{"compound": "Ta3Mo", "space_group": "No. 11", "system": "(010) slab, 9.2 Å film", "method": "PBEsol", "theoretical band gap [eV]": 0.0}
{"compound": "Zn4P2BrCl", "space_group": "No. 82", "method": "HSE06", "theoretical band gap [eV]": 2.8}
{"compound": "Bi2Sb2STe5", "space_group": "No. 8", "system": "nanosheet, 2 layers", "method": "PBE0@PBE", "theoretical band gap [eV]": 1.3}
{"compound": "TiFeIrGa", "space_group": "F-43m", "system": "(110) surface, 4.2 Å film", "method": "HSE06", "remark": "doubtful", "theoretical band gap [eV]": 0.0}
{"compound": "In3Ga3STe5", "space_group": "Cm", "system": "sheet, 1 layer", "method": "r2SCAN+D4", "theoretical band gap [eV]": 1.5}
{"compound": "BaMg2Ge2", "system": "(100) slab, about 9 Å thick, with Zn for the outermost Mg", "method": "HSE12", "theoretical band gap [eV]": 0.0}
{"compound": "Mn5Fe", "system": "(010) film, about 11 Å thick", "method": "HISS", "theoretical band gap [eV]": 0.0}
{"compound": "Ni6SnTeSe", "space_group": "No. 107", "system": "(100) slab, 3.7 Å film", "method": "HSE06", "theoretical band gap [eV]": 0.0}
{"compound": "Al4P2AsSb", "space_group": "P3m1", "system": "(11-20) surface, 4.0 Å film", "method": "HSE06", "theoretical band gap [eV]": 2.5}
{"compound": "Cd2ZnSSe2", "space_group": "P3m1", "system": "(11-20) surface, 10.3 Å film", "method": "optPBE-vdW", "theoretical band gap [eV]": 1.4}
{"compound": "V2Pd3", "space_group": "I4/mmm", "method": "HISS", "theoretical band gap [eV]": 0.0}
{"compound": "GdAl", "system": "(110) film, about 8 Å thick, with Ga for the outermost Al", "method": "PBEsol", "theoretical band gap [eV]": 0.0}
{"compound": "Y2RhNiAl", "space_group": "No. 44", "system": "(100) slab, 4.1 Å film", "method": "r2SCAN", "theoretical band gap [eV]": 0.0}
{"compound": "Co2GaAl", "system": "(110) slab, about 8 Å thick", "method": "HSE06", "theoretical band gap [eV]": 0.0}
{"compound": "Sc2ZrAl6", "space_group": "P6/mmm", "method": "SG4", "theoretical band gap [eV]": 0.0}
{"compound": "TaNb11", "space_group": "Immm", "method": "r2SCAN", "theoretical band gap [eV]": 0.0}
{"compound": "MoPt3Cu2", "space_group": "No. 123", "system": "(101) slab, 10.7 Å film", "method": "HISS", "theoretical band gap [eV]": 0.0}
{"compound": "Li4ZrTiO6", "space_group": "C2", "method": "r2SCAN", "theoretical band gap [eV]": 3.4}
{"compound": "ScRuIn", "system": "(10-10) slab, about 11 Å thick (on the ordered crystal's own axes), with Cd for the outermost In", "method": "HSE06", "theoretical band gap [eV]": 0.0}
{"compound": "Y4Ag2ZnAl", "space_group": "No. 166", "system": "(10-10) slab, 7.3 Å film", "method": "HSE06", "theoretical band gap [eV]": 0.0}
{"compound": "BaNiO2", "space_group": "Cmcm", "method": "r2SCAN", "theoretical band gap [eV]": 0.8}
{"compound": "TaWMo3S10", "space_group": "No. 8", "system": "nanosheet, 2 layers", "method": "HSE06+D3(BJ)", "theoretical band gap [eV]": 0.0}
{"compound": "ZnP2", "space_group": "Pna21", "method": "B1WC", "theoretical band gap [eV]": 2.3, "experiment": "ZnP2 (P41212): band gap = 2.21 eV (optical spectra)"}
{"compound": "LiMgPdSn-type TiFeCoSn", "system": "(110) slab, 8.5 Å film", "method": "r2SCAN+rVV10", "remark": "doubtful", "theoretical band gap [eV]": 0.0}